Computed values

At the r²SCAN+rVV10 level, ordered WS0.5Se1.5 [P3m1, #156] (uniaxial strain ε = +1.5% along [1-100]) shows a mean atomic volume of 20.2 Å3/atom.
According to PET-OMat-S (machine-learned potential), TaPt2Si3 [Pmc21] has a mean atomic volume of 15.6 Å3/atom.
According to PET-MAD-S 1.6 (machine-learned potential), rocksalt AgCl (uniaxial strain ε = -1.5% along [001]) has a mean atomic volume of 21.4 Å3/atom. Experimentally, unstrained AgCl (Fm-3m) has a volume of 21.33 Å³/atom (diffraction).
At the DFT-r2SCAN level, Nb4V2C3 [C2/m] shows a mean atomic volume of 13.1 Å3/atom.
At the DFT-PBEsol level, Ti2La2O7 pyrochlore (+1% (110) biaxial strain) shows a mean atomic volume of 12.9 Å3/atom. In the lab, unstrained Ti2La2O7 (P21) shows a volume of 12.65 Å³/atom (diffraction).
According to DFT (LDA), tetragonal TlSe [I4/mcm, #140] has a mean atomic volume of 26.1 Å3/atom. Experimentally, it has a volume of 28.02 Å³/atom (diffraction).
According to DFT-PBE, Ge5Sn3 [P3m1] (-2% biaxial strain in the (11-20) plane) has a mean atomic volume of 27.6 Å3/atom.
According to vdW-DF-cx, CaO2 [I4/mmm, #139] has a mean atomic volume of 12.1 Å3/atom.
At the PBE+D3(BJ) level, 1T-HfS2 [P-3m1] shows a mean atomic volume of 21.5 Å3/atom.
According to DFT-PBEsol, ordered Ta0.5Nb0.5O2 [Cmmm, #65] (at 10 GPa) has a mean atomic volume of 11.3 Å3/atom.
According to rigid-ion Morse (force field), ZrSr2GeO6 [Fm-3m, #225] has a mean atomic volume of 12.7 Å3/atom.
According to PET-OMat-S (machine-learned potential), AgInSi [I4mm] has a mean atomic volume of 19.8 Å3/atom.